Within DFT-PBEsol, RbNa2AgSO (Pmn21) is found to have a mean electronic relative permittivity of 3.698 and a long-wavelength refractive index (mean over directions) of 1.923.
pyrite-type GeO2 was studied in PBEsol+U, where its mean electronic relative permittivity equals 5.476, its long-wavelength refractive index (mean over directions) equals 2.340 and its birefringence (extraordinary less ordinary index) equals 0.000. Measurements on GeO2 (P42/mnm) find an electronic permittivity of 4.1 (in the basal plane). Measurements on GeO2 (hexagonal, P3121) find a size of the birefringence of 0.04. Measurements on GeO2 (quartz, P3121) find a refractive index of 1.735.